Calculated properties

Calculations on KAsSe$_2$ (Cc, monoclinic) with SCAN yield a computed smallest direct gap of 1.89 eV.
Calculations on B2 YIr (Pm-3m) with r²SCAN (remark: in its own antiferromagnetic order) yield a magnetization M of 0.0 μB/atom.
Calculations on hcp Sc (P63/mmc) with optB88-vdW yield a Sc spin moment of 0.00 μB.
Calculations on Na (Im-3m) with rev-vdW-DF2 yield a cell length a of 4.171 Å. In the lab, Na (Im-3m) shows a = 4.291 Å (bcc).
With PET-OMat (a learned potential that was trained on PBE), at its own relaxed structure and not DFT's, we obtain for A-type Pr2O3 (P-3m1) a mean atomic volume of 16 Å^3/atom. When Pr2O3 (P321) is measured, the volume is 15.40 Å³/atom (diffraction).
With r2SCAN0, we obtain for barium holmium zinc oxide (BaHo$_2$ZnO$_5$) (Pnma, orthorhombic) a static relative permittivity of 17. In experiments on BaHo2ZnO5 (Pnma), the static permittivity is 17.2 (ceramic, at 9.8 GHz).
With r2SCANh, we obtain for wurtzite CdS (P63mc) (on the r2SCAN+rVV10 structure) a computed energy gap of 2.2 eV. Experiment gives it a band gap of 2.4 eV (greenockite).
Calculations on europium fluoride (EuF$_2$) (Fm-3m, cubic) with revPBE yield an elastic constant C$_{33}$ of 102 GPa, an elastic constant C$_{44}$ of 23.1 GPa and an elastic constant C$_{66}$ of 23.1 GPa. Experiment gives it a C44 of 31.7 GPa (fluorite, single crystal, 77 K, ultrasonic).
Calculations on beryllium boride (Be$_4$B) (P4/nmm, tetragonal) with SCAN yield an elastic constant C$_{33}$ of 315 GPa, an elastic constant C$_{44}$ of 177 GPa and an elastic constant C$_{66}$ of 113 GPa.
Calculations on neodymium telluride (Nd$_2$Te$_3$) (Pnma, orthorhombic) with B3LYP (remark: 4f levels left out) yield a computed energy gap of 1.1 eV. In experiments on Nd2Te3 (Th3P4 type, I-43d), the band gap is 0.6 eV.
Calculations on rubidium zirconium fluoride (Rb$_2$ZrF$_6$) (P-3m1, trigonal) with HSE06 yield a mean atomic volume of 18 Å^3/atom. Experimentally, it has a volume of 17.60 Å³/atom (diffraction).
With r2SCAN+rVV10, we obtain for the Sc-Ag compound ScAg$_2$ (I4/mmm, tetragonal) a mean atomic volume of 18 Å^3/atom.
Calculations on Ba3InS4Cl (I4/mcm) with PBE0 yield a computed energy gap of 4.6 eV.
Calculations on Cs-I with PBEsol, at 300 K with vibrations, on the crystal relaxed again in that yield a mean atomic volume of 116 Å^3/atom. When it is measured, the volume is 111.66 Å³/atom (78 K, diffraction).
Calculations on colquiriite LiCaAlF$_6$ with PBEsol yield a cell length a of 5.004 Å and a unit-cell edge length c of 9.631 Å. Measurements on it find a = 5, c = 9.65 Å (single crystal).
Calculations on half-Heusler TiCoSb (F-43m) with optB86b-vdW yield a mean atomic volume of 17 Å^3/atom.
Calculations on Cu$_2$ZnGeSe$_4$ (I-4, tetragonal) (single point on the r2SCAN geometry) with r2SCANh yield a computed energy gap of 0.9 eV. In the lab, it shows a band gap of 1.38 eV (powder, diffuse reflectance).
Calculations on the Ni-Ti-Al compound Ni$_2$TiAl (Fm-3m, cubic) with r²SCAN yield a magnetization M of 0.0 μB/atom.
Calculations on hexagonal Na3Sb (P63/mmc) (on the r2SCAN+rVV10 structure) with r2SCANh yield a computed smallest direct gap of 1.37 eV. Experiment gives it a band gap of 1.1 eV (hexagonal, Na3As type, n-type).
Calculations on CaB$_3$O$_3$(OH)$_5$·4H$_2$O (P2$_1$/c, monoclinic) with r²SCAN yield a cell length a of 8.321 Å, a lattice parameter b of 12.025 Å, a unit-cell edge length c of 10.568 Å and a β angle of 114.11 deg.
With revPBE+D3, we obtain for HfGeO$_4$ (I4$_1$/a, tetragonal) a bulk modulus K of 216 GPa. In the lab, it shows a bulk modulus of 242 GPa.
With PBEsol, we obtain for Na$_2$In$_2$GeS$_6$ (Cc, monoclinic) an enthalpy of formation of -0.8 eV/atom.
Calculations on the Mn-Ni compound MnNi (P4/mmm, tetragonal) with vdW-DF-cx yield an enthalpy of formation of -0.2 eV/atom.
Calculations on barium mercury sulfide (BaHgS$_2$) (Pmc2$_1$, orthorhombic) with PBE+D3 yield a computed energy gap of 1.2 eV.
Calculations on LiCrGe$_2$O$_6$ pyroxene with r2SCAN+D4 yield a computed energy gap of 3.1 eV.
With PBE0, we obtain for orthorhombic CaBr$_2$ a computed smallest direct gap of 6.57 eV.
Calculations on BiTeCl (P6$_3$mc, hexagonal) with vdW-DF2 yield a mean atomic volume of 37 Å^3/atom.
Calculations on VOCl (Pmmn, orthorhombic) with r²SCAN yield a cohesive energy of 5.14 eV/atom.
Calculations on black orthorhombic CsPbI$_3$ with vdW-DF-cx yield a mean atomic volume of 46 Å^3/atom. Measurements on it find a volume of 44.39 Å³/atom (293 K, diffraction).
With MS2, we obtain for cubic TlMnCl$_3$ an isotropic shear modulus of 19.0 GPa, an isotropic modulus of elasticity E of 49.2 GPa, a ν (polycrystalline) of 0.295, an elastic constant C$_{11}$ of 69.0 GPa, an elastic constant C$_{12}$ of 25.4 GPa and an elastic constant C$_{13}$ of 25.4 GPa.
With LAK, we obtain for the Gd-Pd compound GdPd$_3$ (Pm-3m, cubic) a magnetization M of 1.8 μB/atom. Experimentally, it has a saturation moment per atom of 1.75 μB (cubic AuCu3 type, 1.8 K, isothermal magnetisation).
Calculations on antifluorite K$_2$O with r2SCAN+D3 yield an enthalpy of formation of -1.2 eV/atom. As measured, it has a formation enthalpy of -361.5 kJ/mol (298 K).